{"formula": "MnGe", "sg": "P213, No. 198", "xc": "DFT-LDA", "calculated Eg [eV]": 0.0, "experiment": "band gap = 0 eV (a metal, no gap)"}
{"formula": "TiCuAl2", "sg": "P4/mmm", "xc": "PBEsol+SOC", "electronic DOS in a window of about ±0.2 eV centered on the Fermi energy [states/eV per atom]": 0.468}
{"formula": "Zr6RuAlC4", "sg": "P-6m2, No. 187", "xc": "DFT (PBEsol)", "bulk modulus B0 [GPa]": 173}
{"formula": "Ag2AlBTe2Se2", "sg": "C2, No. 5", "xc": "DD-r²SCANH", "calculated Eg [eV]": 2.2}
{"formula": "Zn6PbS6Se", "sg": "R3m, No. 160", "case": "lattice parameters set to Zn6HgS6Se values", "xc": "PET-OMat-S (machine-learned potential)", "remark": "without LO-TO splitting", "highest Γ-point phonon frequency [cm-1]": 351}
{"formula": "MgCu2GeSe4", "sg": "I-42m", "case": "-3% uniaxial strain along [001]", "xc": "DFT (r2SCAN)", "remark": "without LO-TO splitting", "highest Γ-point phonon frequency [cm-1]": 283}
{"formula": "ordered PbCdS1.5Te0.5", "sg": "Cm, No. 8", "case": "uniaxial strain ε = +0.8% along [010]", "xc": "hybrid DFT (HSE06)", "calculated Eg [eV]": 1.3}
{"formula": "CsHO", "sg": "Cmc21, No. 36", "case": "lattice parameters set to RbHO values", "xc": "DFT (r2SCAN)", "wavenumber of the lowest-lying optical phonon at the Brillouin zone centre (negative if imaginary) [cm-1]": 77.07, "orientationally averaged electronic relative permittivity εr,∞": 3.092, "long-wavelength index of refraction (isotropic average)": 1.758}
{"formula": "Sc2ZrPdCu2Al3", "sg": "Amm2", "xc": "DFT (PBEsol)", "volume per atom [Å^3/atom]": 17}
{"formula": "Hf2NbAu", "sg": "P4/mmm, No. 123", "xc": "DFT (PBEsol)", "remark": "without LO-TO splitting", "highest Γ-point phonon frequency [cm-1]": 191}
{"formula": "SrLuCo4Ge4", "sg": "Cmmm", "xc": "HSEsol", "bulk modulus B0 [GPa]": 131}
{"formula": "RuCu3", "sg": "P-6m2, No. 187", "xc": "hybrid DFT (HSE06)", "remark": "doubtful", "Fermi velocity averaged over the Fermi surface [10⁵ m/s]": 6.063}
{"formula": "Sc3RuAg2", "sg": "P4/mmm, No. 123", "case": "lattice parameters set to Sc3RuPt2 values", "xc": "SCAN", "electronic DOS in a window of about ±0.2 eV centered on the Fermi energy [states/eV per atom]": 0.521}
{"formula": "AgAlO2", "sg": "I-42d, No. 122", "xc": "DFT (PBEsol)", "wavenumber of the lowest-lying optical phonon at the Brillouin zone centre (negative if imaginary) [cm-1]": 49.34}
{"formula": "SnMoS3Te", "sg": "P3m1, No. 156", "xc": "r²SCAN+D3(BJ)", "volume per atom [Å^3/atom]": 23}
{"formula": "Be3MgSeTe3", "sg": "R3m, No. 160", "xc": "SevenNet-l3i5 (machine-learned potential)", "remark": "without LO-TO splitting", "highest Γ-point phonon frequency [cm-1]": 464}